Calculated properties

compound; space group; case; method; remark; result; experiment
RuZn3; Pmmm, #47; -; DFT (PBEsol); -; bulk modulus 145 GPa; -
As2Bi4Se3; P-3m1, #164; -; HSE06+D3; -; "lattice constant a 4.154 Å; lattice constant c 16.80 Å; density 8.088 g/cm³; mean distance to the nearest neighbour 2.872 Å; shortest distance from Se to its first shell of neighbours 2.832 Å; longest distance from Se to its first shell of neighbours 3.077 Å"; -
Ca2MgS3; Immm; -; MACE-MPA-0 (machine-learned potential); without LO-TO splitting; top optical phonon 259 cm⁻¹; -
CIr; P63/mmc, #194; -; HSE06 hybrid DFT; -; calculated band gap 0.00 eV; -
Sc2GeS; I-42d; -; HSE06 hybrid DFT; -; volume 26.6 Å³ per atom; -
CGaHfMo; P-3m1, #164; -; optB88-vdW; -; density of states within about 0.2 eV of the Fermi level 0.325 states/eV per atom; -
Hf2N2O; I4/mmm, #139; -; r2SCAN meta-GGA; doubtful: two programs disagree under PBEsol; "mean lattice thermal conductivity at 300 K 27.11 W/(m K); lattice thermal conductivity along the c axis at 300 K 18.50 W/(m K); mean lattice thermal conductivity at 300 K with a single isotope of each element 27.24 W/(m K); birefringence (extraordinary less ordinary index) -0.372"; -
F3GaV; Pm-3m, #221; -; DFT (PBEsol); doubtful: two programs disagree under PBEsol; highest zone-centre vibration of the computed cell 466.4 cm⁻¹; -
PVZr; P-62m, #189; cell parameters taken from ZrMoP; HSE06 hybrid DFT; -; net moment 0.50 μB per atom; -
Cu2FeGa4; I4/mmm, #139; (100) in-plane biaxial strain of -3%, no out-of-plane cell relaxation; r2SCAN meta-GGA; -; lowest optical phonon at the zone centre (negative if imaginary) 71.11 cm⁻¹; -
HfGeO4 (hafnium germanate); Cmmm, #65; -; SevenNet-0 (machine-learned potential); -; volume 11.2 Å³ per atom; HfGeO4 (I41/a): volume 10.34 Å³/atom (diffraction)
BaO6PPd; P312, #149; -; r2SCAN meta-GGA; -; "density 5.060 g/cm³; mean distance to the nearest neighbour 1.840 Å; lattice constant a 4.933 Å; lattice constant c 5.773 Å; mean distance from the P site to its 6 nearest neighbours 1.703 Å"; -